DFT results

DFT-PBEsol predicts that Al4Sb3As in R-3m (under 1.5 GPa pressure) has a lowest optical phonon at the zone centre (negative if imaginary) of 63.36 cm⁻¹.

SevenNet-l3i5 (machine-learned potential) predicts that YAcRb2Se4 in P2/m has a lowest optical phonon at the zone centre (negative if imaginary) of 46.83 cm⁻¹.

HISS predicts that GaPd2Mg in P4/mmm (remark: doubtful: it relaxed to a cell whose proportions differ from the given one's by over 8%) has a lowest optical phonon at the zone centre (negative if imaginary) of 76.33 cm⁻¹.

PET-MAD-S 1.6 (machine-learned potential) gives SnHgK2Se4 in I-42m (+1.5% (001) biaxial strain) a lowest optical phonon at the zone centre (negative if imaginary) of 33.53 cm⁻¹.

PET-OMAD-S (machine-learned potential) gives AgScS2 in R-3m a lowest optical phonon at the zone centre (negative if imaginary) of 52.49 cm⁻¹.

Experiment gives MgCO3 (R-3c) a thermal conductivity of 7.32 W/(m K) (polycrystal, 99% dense, 308 K, steady state), a thermal conductivity of 5.83 W/(m K) (magnesite) and a thermal conductivity of 5.84 W/(m K) (magnesite, 293 K). DFT-r2SCAN gives magnesite (magnesium carbonate) in R-3c a lowest optical phonon at the zone centre (negative if imaginary) of 222.7 cm⁻¹, a mean lattice thermal conductivity at 300 K of 18.39 W/(m K), a lattice thermal conductivity across the c axis at 300 K of 18.42 W/(m K), a lattice thermal conductivity along the c axis at 300 K of 18.31 W/(m K) and a mean lattice thermal conductivity at 300 K with a single isotope of each element of 18.88 W/(m K).

PET-OMat-S (machine-learned potential) gives PtV2 in Fmmm a lowest optical phonon at the zone centre (negative if imaginary) of 124.6 cm⁻¹.

DFT-PBEsol gives ScAl2N3 in I-4m2 (-1.5% uniaxial strain along [100]) a lowest optical phonon at the zone centre (negative if imaginary) of 198.2 cm⁻¹, a mean lattice thermal conductivity at 300 K of 90.56 W/(m K), a lattice thermal conductivity across the c axis at 300 K of 113.0 W/(m K) and a mean lattice thermal conductivity at 300 K with a single isotope of each element of 90.63 W/(m K).

HSE06+D3(BJ) predicts that ZrAg2Cl6 in R-3 (-1% (0001) biaxial strain) has a lowest optical phonon at the zone centre (negative if imaginary) of 19.87 cm⁻¹.

DFT-PBEsol predicts that hexagonal LiO in P63/mmc (+1.5% shear strain between [0001] and [11-20]) has a lowest optical phonon at the zone centre (negative if imaginary) of 129.4 cm⁻¹, a mean electronic relative permittivity of 3.159 and a long-wavelength refractive index (mean over directions) of 1.777.

DFT-r2SCAN predicts that iron monosilicide in Pm-3m (+2% (110) biaxial strain) has a lowest optical phonon at the zone centre (negative if imaginary) of 275.8 cm⁻¹.

DFT-PBEsol gives Li2GeSeTe in P21/m a lowest optical phonon at the zone centre (negative if imaginary) of 38.69 cm⁻¹.